Computed values

According to DFT-LDA, tetragonal sodium thiophosphate in P-421c (remark: without LO-TO splitting) has a highest phonon wavenumber at q = 0 (without LO–TO splitting) of 556 cm⁻¹. Experiment gives it a highest zone-centre phonon of 570 cm⁻¹ (powder, 100 K, Raman).
According to DFT (PBE), CdO in Fm-3m has a cell length a of 4.768 Å. In the lab, it shows a = 4.69 Å (sodium chloride structure, 298 K).
According to r2SCAN meta-GGA, L12 ScPt3 in Pm-3m has an atomic volume of 16 Å³/atom. Measurements on ScPt3 (Pm-3m) find a volume of 15.45 Å³/atom (diffraction).
At the OFR2 level, Tl2S in R3 shows a formation energy per atom of -0.4 eV atom⁻¹. Experiment gives Tl2S (R-3) a formation enthalpy of -0.335 eV/atom (298 K).
At the r2SCAN+rVV10 level, tetragonal silver gallium sulfide shows a cell length a of 5.736 Å and a length of lattice vector c of 10.312 Å. In the lab, it shows a = 5.755, c = 10.28 Å (chalcopyrite, 298 K).
According to MS2, zircon-type holmium phosphate has a formation energy per atom of -3.1 eV atom⁻¹. Measurements on it find a formation enthalpy of -1972 kJ/mol, or -3.406 eV/atom (powder, 298.15 K, oxide-melt solution calorimetry).
At the B3LYP level, NaCl-type lithium hydride shows an isotropic shear modulus of 41.9 GPa, an E_iso of 90.7 GPa, an orientation-averaged Poisson's ratio of 0.0829, a C11 of 75.6 GPa, a C12 of 16.6 GPa and a C13 of 16.6 GPa. As measured, it has a shear modulus of 35.9 GPa (polycrystal, 298 K, 6Li isotope, ultrasound), a Young's modulus of 77.6 GPa (powder, ultrasonic pulse-echo), a Poisson's ratio of 0.089 (powder, ultrasonic pulse-echo), a C11 of 66.33 GPa (single crystal, 298 K, natural Li isotopes, adiabatic) and a C12 of 14.76 GPa (single crystal, 298 K, natural Li isotopes, adiabatic).
According to PBE0, cubic Ru3Sn7 in Im-3m has a formation energy per atom of -0.3 eV atom⁻¹.